formula	symmetry	system	functional	remark	result	measured
gamma-H2CdO2	-	Ag substitutional on Cd (Ag_Cd), 1 of 6 replaced	evGW0@r²SCAN	doubtful	computed max. energy gap near EF 2.894 eV	H2CdO2 (P-3m1): band gap = 4.45 eV (nanostructure, 40 nm, optical absorption)
MgLa2SnO6	R-3, No. 148	Zr substitutional on La (Zr_La), 1 of 6 replaced	DD-RSH-CAM	-	computed max. energy gap near EF 2.772 eV; computed occupied-unoccupied gap 1.978 eV; net spin magnetic moment per cell 1 μ_B; max. atomic spin moment ms 0.369 μ_B	-
CuHg2GaSe4	I-42m, No. 121	Sb substitutional on Hg (Sb_Hg), 1 of 8 replaced	HSE06	-	computed max. energy gap near EF 0.630 eV; computed occupied-unoccupied gap 0.000 eV	-
trigonal silver fulminate (AgNCO)	R-3	Cu substituting for Ag, 1 in 6	HSE06	-	computed max. energy gap near EF 3.979 eV; computed occupied-unoccupied gap 3.979 eV	-
Li4MoO5	P-1, No. 2	P substitutional on O (P_O) (site 2 of 5), 1 of 20 replaced	PBEsol	-	computed max. energy gap near EF 1.107 eV; computed occupied-unoccupied gap 0.264 eV	-
MnSe2O5	C2/c, No. 15	neutral Se interstitial (Se_i), 32 atoms per supercell	optPBE-vdW	-	computed max. energy gap near EF 1.071 eV; computed occupied-unoccupied gap 1.071 eV	-
Cd4Al6O12S	I-43m	neutral Al vacancy, 46-atom cell	MS0	-	computed max. energy gap near EF 1.418 eV; computed occupied-unoccupied gap 0.803 eV	-
Ca4PdO6	R-3c, No. 167	N substitutional on O (N_O), 1 of 24 replaced	r2SCAN	-	computed max. energy gap near EF 1.297 eV; computed occupied-unoccupied gap 1.297 eV	-
Pb8Se5Te3	P2/m, No. 10	-	r2SCAN	-	computed max. energy gap near EF 0.715 eV; computed occupied-unoccupied gap 0.715 eV	-
W3MoSe6Te2	Cm, No. 8	-	LDA	-	computed max. energy gap near EF 0.871 eV; computed occupied-unoccupied gap 0.871 eV	-
Al2BAs3	Imm2, No. 44	Se substitutional on As (Se_As) (next to 2 Al and 2 B), 1 of 27 replaced	PBEsol	doubtful: the moment doesn't fit the electron count, so bands are partly filled on this k-mesh	computed max. energy gap near EF 0.564 eV; computed occupied-unoccupied gap 0.000 eV	-
Ba2PI	R-3m, No. 166	neutral P-on-I antisite defect (P_I), 28 atoms per supercell	LDA	-	computed max. energy gap near EF 1.336 eV; computed occupied-unoccupied gap 0.000 eV	-
SrB2PtO6	R-3, No. 148	Al substitutional on B (Al_B), 1 of 8 replaced	HSE06	-	computed max. energy gap near EF 3.703 eV; computed occupied-unoccupied gap 3.703 eV	-
Te2O3F2	P-1, No. 2	P substitutional on O (P_O) (site 3 of 3), 1 of 12 replaced	PBEsol	doubtful	computed max. energy gap near EF 1.547 eV	-
Mg2SiO4	P-3m1, No. 164	Pb substitutional on Si (Pb_Si), 1 of 4 replaced	r2SCAN	-	computed max. energy gap near EF 2.715 eV; computed occupied-unoccupied gap 2.715 eV	undoped Mg2SiO4 (forsterite, Pnma): band gap = 7.8 eV
BaSrGeSe4	P2_1/m, No. 11	Te substitutional on Se (Te_Se) (site 2 of 3), 1 of 16 replaced	HSEsol	-	computed max. energy gap near EF 2.306 eV; computed occupied-unoccupied gap 2.306 eV	-
GaAl4N5	Cm	neutral Al vacancy (site 3 of 4), 50-atom cell	GW (G0W0@r²SCAN)	-	computed max. energy gap near EF 2.196 eV; computed occupied-unoccupied gap 1.664 eV	-
rhombohedral perovskite LaAlO3	-	Pb substitutional on La (Pb_La), 1 of 8 replaced	HLE17	-	computed max. energy gap near EF 2.144 eV; computed occupied-unoccupied gap 0.250 eV	undoped LaAlO3 (perovskite, R-3c): band gap = 5.6 eV
MgCdSe2	Pmc2_1, No. 26	Zn substitutional on Cd (Zn_Cd), 1 of 8 replaced	TM	-	computed max. energy gap near EF 1.833 eV; computed occupied-unoccupied gap 1.833 eV	-
chalcopyrite AgGaSe2	I-42d	Te substituting for Se, 1 in 16	HSE06	-	computed max. energy gap near EF 1.383 eV; computed occupied-unoccupied gap 1.383 eV	undoped AgGaSe2 (I-42d): band gap = 1.76 eV (powder, room-temperature reflectance)
double perovskite Ca2OsInO6	-	Al substitutional on In (Al_In), 1 of 4 replaced	HISS	not the ground state	computed max. energy gap near EF 2.987 eV; computed occupied-unoccupied gap 2.987 eV; net spin magnetic moment per cell 12 μ_B; max. atomic spin moment ms 1.756 μ_B	-
Ba2ZnSi2O7	C2/c, No. 15	Cl substitutional on O (Cl_O) (site 4 of 4), 1 of 14 replaced	DD-PBE0	-	computed max. energy gap near EF 3.886 eV; computed occupied-unoccupied gap 2.332 eV; net spin magnetic moment per cell 1 μ_B; max. atomic spin moment ms 0.116 μ_B	-
BiGaO3	Pmc2_1, No. 26	-	HISS+SOC	-	computed max. energy gap near EF 3.897 eV; computed occupied-unoccupied gap 3.897 eV	-
MgC5P2H16O9Cl2	P-1	-	DSH	-	computed max. energy gap near EF 8.946 eV; computed occupied-unoccupied gap 8.946 eV	-